Calculated properties

r²SCAN predicts that BeCo₂Si (#225) has a magnetic moment of 0.00 Bohr magnetons per atom. r²SCAN predicts that CdCsSe₃Y (#63) has a cell volume per atom of 32.1 Å3/atom. Experimentally, it has a volume of 30.91 Å³/atom (153 K, diffraction). r²SCAN gives AlMg₂Rh₂ (#71) a cell volume per atom of 16.5 Å3/atom. r2SCAN+rVV10 predicts that the (201) surface of BiClS (#62) has a surface formation energy of 0.29 J/m^2. VASP (PBEsol with hybrid band edges) predicts that Ge, doped with 10^20 cm⁻³ Ga, grown at 900 °C has a log₁₀(p/cm⁻³) of 20.00 and a supersaturation Δμ of -0.464 eV. r²SCAN predicts that BaO₈Rb₂W₂ (#166) has a cell volume per atom of 18.4 Å3/atom. a fit to the RPA's screening (on r2SCAN's bands) gives IKO₃ (#161) an inverse screening length of 1.31 Å⁻¹. r²SCAN gives Hᵢ in C15b MgNi₄Y a binding energy Eb of one inserted H atom of 0.23 eV, a relaxation volume of one H interstitial of 4.6 Å3 and a net cell magnetic moment change ΔM for one added H atom of -0.38 Bohr magnetons. r²SCAN gives ordered Cd₀.₆Zn₀.₄Cl₂ (#166) a ΔHf of -1.28 eV atom⁻¹. r2SCAN+U, at the ground state's structure gives NO₄PSr₃ (#42) an estimated depth of the Eu²⁺ 5d level below the conduction band minimum of 0.79 eV. r²SCAN gives F₃LiPb (#221) a magnetic moment of 0.00 Bohr magnetons per atom. r²SCAN gives CaClO₂Sc (#12) a ΔHf of -3.39 eV atom⁻¹. r2SCAN+rVV10 gives GeSTh (#164) (without spin polarization) a mass density of 7.18 g/cm³, a cohesive energy of 5.80 eV atom⁻¹ and an electronic DOS g(EF) of 0.239 per eV per atom. In experiments on GeSTh (tetragonal, P4/nmm), the density is 8.46 g/cm³ (powder, X-ray density). PBE predicts that a surface of HO–Si(O)(O)–O–Si–CH₃ dimers has a strain and steric energy penalty of 0.39 eV per dimer and an ionization potential of 4.31 eV. r2SCAN, against HSE06's band edges predicts that interstitial H in CaThTe3 (C2/m) has a depth of the donor charge transition level from the CBM of 1.12 eV, a defect acceptor level above the valence band edge of 0.94 eV and a deepest defect level measured from the nearest band edge of 0.94 eV. r²SCAN gives Mg₂O₇V₂ (#12) a ΔHf of -2.77 eV atom⁻¹. When Mg2O7V2 (triclinic, P-1) is measured, the formation enthalpy is -2.672 eV/atom (298 K).